Ba3Ge2B6O16 (P-1): theory against experiment

Volume. Calculations give 11.85 Å³/atom with PBEsol, 11.8 Å³/atom with PET-OMAD-S (machine-learned potential), 11.7 Å³/atom with r2SCAN+rVV10, 11.9 Å³/atom with r2SCAN, 12.43 Å³/atom with MACE-MPA-0 (machine-learned potential) and 12.52 Å³/atom with PBE. Measurements give 11.74 Å³/atom (293 K, diffraction).